Simulation summary

YScO<sub>3</sub> (Imma, #74)
functional: DFT-PBEsol
lowest optical phonon frequency at Γ (imaginary shown as negative): -105.7 1/cm
mean high-frequency relative permittivity: 4.764
isotropically averaged refractive index n(λ → ∞): 2.183

orthorhombic SiS<sub>2</sub> (Ibam, #72), -1% uniaxial strain parallel to [100]
functional: PET-OMat-S+D3(BJ) (machine-learned potential)
strain energy per atom: 0.203 meV per atom
uniaxial normal stress (compression negative): -0.229 GPa

Zn5GaSn (P4/mmm)
functional: hybrid DFT (HSE06)
remark: without LO-TO splitting
highest phonon wavenumber at q = 0 (without LO–TO splitting): 185 1/cm

Sc2WN4 (Fddd)
functional: PET-MAD-S 1.6+D3(BJ) (machine-learned potential)
enthalpy of formation: -1.4 eV/atom

ScIrGa<sub>2</sub> (Cmcm, #63), external pressure of 6 GPa
functional: DFT (r2SCAN)
maximum first-shell bond length around iridium: 2.922 angstrom
ΔV/V<sub>0</sub>: -4.188 %

Sr<sub>2</sub>Mn<sub>2</sub>OTe<sub>2</sub>F<sub>2</sub> (I4/mmm, #139)
functional: DFT (LDA)
remark: doubtful: it includes the strain energy of another functional's geometry
enthalpy of formation: -2.0 eV/atom

FrRuCl<sub>6</sub> (R-3, #148)
functional: DFT (r2SCAN)
remark: not the ground state
net magnetic moment μ: 0.4 μ_B/atom

Ge<sub>3</sub>SeTe<sub>2</sub> (P3m1, #156), biaxial ε<sub>∥</sub> = -1.2%, (0001) plane
functional: hybrid DFT (HSE06)
strain perpendicular to the (0001) plane: 1.504 %

TaV<sub>2</sub>Si<sub>6</sub> (C222, #21)
functional: DFT-PBEsol
enthalpy of formation: -0.6 eV/atom

RuIrNiAl<sub>3</sub> (P3m1, #156)
functional: DFT (r2SCAN)
calculated density: 9.337 g cm⁻³
average nearest-neighbor distance ⟨d<sub>NN</sub>⟩: 2.524 angstrom
lattice parameter a: 4.174 angstrom
length of lattice vector c: 5.104 angstrom
⟨d<sub>NN</sub>⟩ (Ir site, 8-fold coordination): 2.559 angstrom

rock-salt GaN (Fm-3m), +4.5% biaxial strain in the (110) plane, other dimensions held
functional: DFT (LDA)
remark: without LO-TO splitting
highest phonon wavenumber at q = 0 (without LO–TO splitting): 164 1/cm
experiment: unstrained GaN (F-43m): highest zone-centre phonon 552 cm⁻¹

In<sub>2</sub>B<sub>2</sub>PSb<sub>3</sub> (P3m1, #156)
functional: DFT-PBEsol
computed band-gap energy: 0.0 eV